Crystal; Space group; System; Method; Remark; Result; lab value
orthorhombic ZrPtSi; Pnma; -; r2SCAN; without LO-TO splitting; highest zone-center phonon frequency 382 cm⁻¹; -
orthorhombic FeSbS; Pmn21; -; PET-OMat-S (machine-learned potential); -; volume 17.2 Å³ per atom; FeSbS (P21/c): volume 16.59 Å³/atom (diffraction)
orthorhombic Y2ZrScP2; Immm; (001) plane strained biaxially by -0.8%; r²SCAN+D3(BJ); -; volume 20.2 Å³ per atom; -
tetragonal Sc2SiSe; P4/mmm; -; RPA@r²SCAN; -; formation energy -1.23 eV per atom; -